Simulation summary

When BaGa (R-3m) is calculated with r2SCAN (remark: without LO-TO splitting), the highest zone-center phonon frequency is 208 cm-1. We ran r2SCAN on AlB₃GaN₅ (R3m) (20 GPa) (remark: without LO-TO splitting) and found that its highest zone-center phonon frequency is 1304 cm-1. We ran PET-MAD-S 1.6 (machine-learned potential) on ordered Zn₀.₂Hg₀.₈S₀.₂Te₀.₈ (Imm2) (remark: without LO-TO splitting) and found that its highest zone-center phonon frequency is 228 cm-1. We ran PET-OMAD-S (machine-learned potential) on YAlO3 (R32) (remark: without LO-TO splitting) and found that its highest zone-center phonon frequency is 688 cm-1. When AlLaSi (I4₁md) is calculated with PBEsol (remark: without LO-TO splitting), the highest zone-center phonon frequency is 425 cm-1. In experiments on AlLaSi (I41md), the highest zone-centre phonon is 422 cm⁻¹ (body-centered tetragonal, LaPtGe-type, single crystal, 300 K, polarized Raman spectroscopy). When H₂HfS (Pmn2₁) (at the lattice parameters of HfSeH₂) is calculated with HSE06 (remark: without LO-TO splitting), the highest zone-center phonon frequency is 1440 cm-1. We ran r2SCAN on wurtzite-derived MoN₄Zn₃ (under biaxial strain of -1% in the (001) plane) (remark: without LO-TO splitting) and found that its highest zone-center phonon frequency is 855 cm-1. We ran r2SCAN on LiZn2GaS4 (I-42m) (remark: without LO-TO splitting) and found that its highest zone-center phonon frequency is 398 cm-1. We ran PET-MAD-S 1.6 (machine-learned potential) on ordered Ge₀.₂₅Si₀.₇₅ (P-6m2) (remark: without LO-TO splitting) and found that its highest zone-center phonon frequency is 497 cm-1. In experiments on Ge0.25Si0.75 (diamond-type random alloy, Fd-3m), the highest zone-centre phonon is 502 cm⁻¹ (film, 300 K, Raman scattering). When Pb2CdSnSe4 (R3m) (+1.6% uniaxial strain along [0001], other dimensions held) is calculated with PBEsol (remark: without LO-TO splitting), the highest zone-center phonon frequency is 154 cm-1. We ran rVV10 on F₂Lu₂Pb (R-3m) (remark: without LO-TO splitting) and found that its highest zone-center phonon frequency is 311 cm-1. When BaMoO₄ (Cmcm) is calculated with PBEsol (remark: without LO-TO splitting), the highest zone-center phonon frequency is 897 cm-1. Experimentally, BaMoO4 (I41/a) has a highest zone-centre phonon of 892 cm⁻¹ (spontaneous Raman). When ordered Rb₀.₅K₁.₅NaP (P3m1) is calculated with HSE06 (remark: without LO-TO splitting), the highest zone-center phonon frequency is 183 cm-1. When Pt3Mg (Pm-3m) is calculated with PBEsol (remark: without LO-TO splitting), the highest zone-center phonon frequency is 284 cm-1. We ran r2SCAN on AsBa₄BiPb₂Sb₂ (Pm) (remark: without LO-TO splitting) and found that its highest zone-center phonon frequency is 170 cm-1. When Ca₂GeI₆ (R-3m) is calculated with r2SCAN+D3(BJ) (remark: without LO-TO splitting), the highest zone-center phonon frequency is 238 cm-1. We ran PET-MAD-S 1.6 (machine-learned potential) on Ir₃Mg₂Sb (P-3m1) (remark: without LO-TO splitting) and found that its highest zone-center phonon frequency is 325 cm-1. We ran HISS on CaGeN (P4/nmm) (+3% uniaxial strain along [001], other dimensions held) (remark: without LO-TO splitting) and found that its highest zone-center phonon frequency is 745 cm-1. When CuC₄N₂H₄Cl₂ (C2/m) (6 GPa) is calculated with vdW-DF2 (remark: without LO-TO splitting), the highest zone-center phonon frequency is 3206 cm-1. When AlIr₂SiSr₂ (P4mm) (under biaxial strain of -1.5% in the (001) plane) is calculated with HSE06 (remark: without LO-TO splitting), the highest zone-center phonon frequency is 380 cm-1. When Ba₃S₇Ti₂ (I4/mmm) (1 GPa) is calculated with PET-OMAD-S (machine-learned potential) (remark: without LO-TO splitting), the highest zone-center phonon frequency is 338 cm-1. When ordered Mg₀.₇₅Zn₀.₂₅Se (Amm2) (under biaxial strain of -1% in the (010) plane) is calculated with PBEsol (remark: without LO-TO splitting), the highest zone-center phonon frequency is 314 cm-1. When ordered Mo₀.₂₅W₀.₇₅ (Immm) (at the lattice parameters of TaW₃) is calculated with PBEsol (remark: without LO-TO splitting), the highest zone-center phonon frequency is 238 cm-1. When BiMgO₃ (R-3) is calculated with r2SCAN (remark: without LO-TO splitting), the highest zone-center phonon frequency is 586 cm-1.